First-principles data

Q: What does MS0 give for BTl3Al3Sb7 (No. 160)?
A: The density of states N(E) averaged over approximately EF ± 0.4 eV is 0.111 states/eV per atom.

Q: What does WC give for Cr2LuYO8 (No. 119) (no spin)?
A: The density of states N(E) averaged over approximately EF ± 0.4 eV is 0.767 states/eV per atom.

Task: estimate the r²SCAN-L result for PdPtCo3 (No. 160) (no spin).
Answer: density of states N(E) averaged over approximately EF ± 0.4 eV 2.240 states/eV per atom

Task: estimate the OFR2 result for Ir7CoRu4 (No. 5) (-2.4% uniaxial strain along [010]).
Answer: density of states N(E) averaged over approximately EF ± 0.4 eV 0.981 states/eV per atom

Task: estimate the DFT-LDA result for Fe2B (No. 140) (spins 120° spiral).
Answer: density of states N(E) averaged over approximately EF ± 0.4 eV 1.324 states/eV per atom, maximum spin magnetic moment on a single atom 0.822 Bohr magnetons and energy relative to the FM-initialized state 54.86 meV per Fe atom
As measured, Fe2B (tetragonal CuAl2-type, I4/mcm) has an ordered moment of 1.9 μB (for Fe).

Q: What does BLYP give for SnTe2 (No. 205) (-1.5% biaxial strain in the (111) plane) (remark: doubtful)?
A: The density of states N(E) averaged over approximately EF ± 0.4 eV is 0.516 states/eV per atom.

Task: estimate the GGA-PBEsol result for Sn6Se5S (P-62m).
Answer: density of states N(E) averaged over approximately EF ± 0.4 eV 0.214 states/eV per atom

Q: What does OFR2 give for ordered ZrSe1.6Te0.4 (No. 156)?
A: The density of states N(E) averaged over approximately EF ± 0.4 eV is 0.226 states/eV per atom.

Task: estimate the WC result for PtSnS2Te2 (No. 44) (+2% uniaxial strain along [010], other dimensions held).
Answer: density of states N(E) averaged over approximately EF ± 0.4 eV 0.249 states/eV per atom

Task: estimate the GGA-PBEsol result for InAuNi2 (No. 131).
Answer: density of states N(E) averaged over approximately EF ± 0.4 eV 0.645 states/eV per atom and relative energy E_rel (reference: Fm-3m ordering) 42.69 meV atom⁻¹

Task: estimate the HSE06 hybrid DFT result for ordered Sc4.5Al1.5N (No. 164) (at 16 GPa) (remark: doubtful: the average over energy may be far from the value at the Fermi level itself, and can even change the other way).
Answer: density of states N(E) averaged over approximately EF ± 0.4 eV 0.557 states/eV per atom

Q: What does GGA-PBEsol give for Rh2USi2 (No. 69) (+2.25% biaxial strain in the (110) plane)?
A: The density of states N(E) averaged over approximately EF ± 0.4 eV is 1.561 states/eV per atom, the maximum spin magnetic moment on a single atom is 1.777 Bohr magnetons, the energy relative to the unstrained structure is 20.95 meV atom⁻¹ and the mean in-plane stress σ∥ (positive = tensile) is 8.818 GPa.
Measurements on Rh2USi2 (I4/mmm) find an ordered moment of 1.96 μB (for U, at 4.2 K, by neutron diffraction, on a polycrystal).